First-principles data

When cubic AuIn2 in Fm-3m, No. 225 is calculated with GGA-PBEsol, the intrinsic resistivity at 300 K is 7.6 μΩ-cm. In the lab, it shows a resistivity of 6.3 μΩ cm (273 K).

When fluorite-type purple plague (under 7.5 GPa pressure) is calculated with GGA-PBEsol, the intrinsic resistivity at 300 K is 5.3 μΩ-cm. Experimentally, AuAl2 (Fm-3m) at ambient pressure has a resistivity of 8 μΩ cm (295 K, quoted from Jan et al.).

When tetragonal AsNbSi in P4/nmm, No. 129 (under 2 GPa pressure) is calculated with GGA-PBEsol (remark: doubtful), the intrinsic resistivity at 300 K is 36.1 μΩ-cm. As measured, AsNbSi (P4/nmm) at ambient pressure has a resistivity of 410 μΩ cm (300 K).

When B2 OsTi is calculated with r2SCAN meta-GGA, the intrinsic resistivity at 300 K is 4.3 μΩ-cm.

We ran r2SCAN meta-GGA on α-Ti in P63/mmc (-1.6% biaxial strain in the (0001) plane) and found that its intrinsic resistivity at 300 K is 42.7 μΩ-cm. Measurements on unstrained Ti (P63/mmc) find a resistivity of 39 μΩ cm (polycrystal, 273 K, handbook value).

When anti-rutile dititanium nitride (under uniaxial strain of +2.4% in the [110] direction, other dimensions fixed) is calculated with GGA-PBEsol, the intrinsic resistivity at 300 K is 24.3 μΩ-cm.

When rhombohedral NiAl (nickel monoaluminide) in R-3m, No. 166 is calculated with GGA-PBEsol, the intrinsic resistivity at 300 K is 5.3 μΩ-cm. As measured, NiAl (β, Pm-3m) has a resistivity of 8.4 μΩ cm (298 K).

When ZrTaC2 in P4/mmm (1 + 1 superlattice) is calculated with r2SCAN meta-GGA, the intrinsic resistivity at 300 K is 20.3 μΩ-cm.